DFT-LDA gives tetragonal NbP in I4₁md, #109 (-0.8% (100) biaxial strain) an average volume per atom of 15.2 Å^3/atom. DFT (PBE) gives orthorhombic Al₂In₃As₂Sb₃ in Imm2, #44 an a-axis length of 4.436 Å, a b of 4.457 Å, a c lattice constant of 31.44 Å, a crystallographic density Dx of 4.881 g/cm^3 and an average distance from each atom to its closest neighbor of 2.685 Å. DFT (PBE) gives rhombohedral SrBaAsI in R3m, #160 an average volume per atom of 39.8 Å^3/atom. MACE-MPA-0 (machine-learned potential) gives hexagonal AlCrMoC in P6₃mc, #186 an elastic stiffness constant C44 of 104.3 GPa, an isotropic Poisson ratio (VRH) of 0.272, a vL (polycrystal) of 7.007 km s⁻¹, a polycrystalline shear wave velocity of 3.925 km s⁻¹ and a Debye characteristic temperature from elastic data of 565.6 K. DFT (PBE) predicts that cubic spinel In₂CdO₄ (-3% (110) biaxial strain) has an energy difference ΔE with respect to the unstrained lattice of 16.36 meV atom⁻¹ and an average of the two in-plane principal stresses (tension taken as positive) of -5.990 GPa. PBE+D3(BJ) predicts that trigonal MoWSSe₃ in P3m1, #156 (-1.5% (0001) biaxial strain) has an average volume per atom of 18.7 Å^3/atom. SevenNet-l3i5 (machine-learned potential) predicts that LuYAg6 in R-3m has an enthalpy of formation of -0.22 eV/atom. PW91 gives La2NiMnS6 in Fm-3m a DOS within ~0.2 eV of EF of 0.317 states/eV per atom, a degree of spin polarisation around EF of -15.48 % and a largest on-site spin moment of 2.837 μ_B. DFT (PBEsol) gives cubic GaP a B0 of 87 GPa. In the lab, it shows a bulk modulus of 88.7 GPa (zincblende). PBE+D3 gives trigonal Te (uniaxial [112̄0] strain of +1%) (remark: without LO-TO splitting) an ω_max(Γ) of 127 cm^-1. As measured, unstrained Te (P3221) has a highest zone-centre phonon of 141 cm⁻¹ (Raman at room temperature). AM05 gives tetragonal Sn₂Ru₂Th in I4/mmm, #139 an enthalpy of formation of -0.30 eV/atom. PBE0@PBE gives trigonal MgB₂H₈ in P3̄m1, #164 a computed lowest direct bandgap of 6.870 eV. PET-OMAD-S (machine-learned potential) predicts that trigonal MoTaN₂ in P3̄m1, #164 (remark: without LO-TO splitting) has an ω_max(Γ) of 554 cm^-1. PET-OMat-S (machine-learned potential) predicts that monoclinic SnGeSi in C2/m, #12 has an enthalpy of formation of 0.08 eV/atom. SevenNet-0 (machine-learned potential) gives tetragonal ScSr₂S₃F in I4mm, #107 a lowest optical-branch frequency at the BZ center (negative for an imaginary mode) of -51.00 cm^-1. DFT (PBE) gives monoclinic NbTaLiNaO₆ in C2, #5 (-2% (100) biaxial strain) (remark: doubtful) an electron effective mass of 3.32 m_0. DFT (PBEsol) gives orthorhombic Cd₄Se₃Te in Pmm2, #25 a G_Hill of 14.74 GPa, a Young's modulus (Voigt–Reuss–Hill average) of 40.19 GPa, an isotropic Poisson ratio (VRH) of 0.363, a vL (polycrystal) of 3.470 km s⁻¹ and a polycrystalline shear wave velocity of 1.608 km s⁻¹. GFN1-xTB (tight binding) predicts that fcc Cu has a G_Hill of 18.38 GPa, a Young's modulus (Voigt–Reuss–Hill average) of 50.81 GPa, an elastic stiffness constant C11 of 86.77 GPa, an elastic stiffness constant C12 of 64.66 GPa, an elastic stiffness constant C44 of 25.83 GPa and an isotropic Poisson ratio (VRH) of 0.382. Measurements on it find a shear modulus of 45.5 GPa (polycrystal, 293 K), a Young's modulus of 130 GPa (soft), a C11 of 168 GPa (fcc, single crystal, 298 K), a C12 of 121 GPa (single crystal, 300 K), a C44 of 75.1 GPa (A1, single crystal, 298 K, adiabatic) and a Poisson's ratio of 0.35 (298 K). DFT (PBEsol) gives rhombohedral ZnPbTe₂ in R3m, #160 a crystallographic density Dx of 6.190 g/cm^3, an average distance from each atom to its closest neighbor of 2.740 Å, an a-axis length of 4.337 Å, a c lattice constant of 26.08 Å and a mean Pb-site bond distance (CN = 4) of 3.142 Å. DFT (PBEsol) gives HT-CoLiO₂ (uniaxial [0001] strain of +3%) (remark: doubtful) a total (electronic + ionic) dielectric constant of 17.4. GFN1-xTB (tight binding) gives Rh in Fm-3m a vL (polycrystal) of 5.068 km s⁻¹, a polycrystalline shear wave velocity of 2.683 km s⁻¹ and a Debye characteristic temperature from elastic data of 368.4 K. Measurements on it find a longitudinal speed of sound of 6190 m/s (fcc, 293 K), a transverse speed of sound of 3.64 km/s (polycrystal) and a Debye temperature of 480 K (0 K). DFT (PBE) gives monoclinic Sn₃Ge₃N₈ in Pm, #6 an electron effective mass of 0.14 m_0. DFT (PBEsol) gives HfZrPd2Al2 in P-62m (on the lattice of HfZrNi2Al2) an average distance from each atom to its closest neighbor of 2.566 Å and a Pd-site bond distance averaged over the first neighbor shell of 2.608 Å. PET-MAD-S 1.6 (machine-learned potential) gives HgZnSe2 in P3m1 (on the lattice of HgZnS2) (remark: without LO-TO splitting) an ω_max(Γ) of 264 cm^-1. DFT (PBEsol) gives tetragonal SiO₂ in I4/mmm, #139 (at 12 GPa) an average volume per atom of 16.3 Å^3/atom. In the lab, SiO2 (P3221) at ambient pressure shows a volume of 12.54 Å³/atom (diffraction). PET-MAD-S 1.6 (machine-learned potential) predicts that TiTaNb2Co4 in Amm2 (-1.6% uniaxial strain along [001]) has an energy difference ΔE with respect to the unstrained lattice of 2.130 meV atom⁻¹ and a uniaxial stress σ (positive in tension) of -3.174 GPa. DFT (PBEsol) predicts that tetragonal ZnCs₃Cl₅ in I4/mcm, #140 has a computed band-gap energy of 4.38 eV. CHGNet 0.3.0 (machine-learned potential) predicts that wurtzite GaSb in P63mc has an average volume per atom of 29.8 Å^3/atom. PBE+D3(BJ) predicts that VWS4 in P-3m1 has a crystallographic density Dx of 5.936 g/cm^3, an average distance from each atom to its closest neighbor of 2.373 Å, an a-axis length of 3.146 Å, a c lattice constant of 23.69 Å and a mean V-site bond distance (CN = 6) of 2.342 Å. DFT (PBE) gives monoclinic SiSn in Cm, #8 (-1% (001) biaxial strain) an average volume per atom of 27.7 Å^3/atom. DFT (PBEsol) gives TiS in F-43m a magnetic moment of 0.32 μB/atom. r2SCAN meta-GGA gives InNbO4 in P-4m2 a computed band-gap energy of 2.40 eV.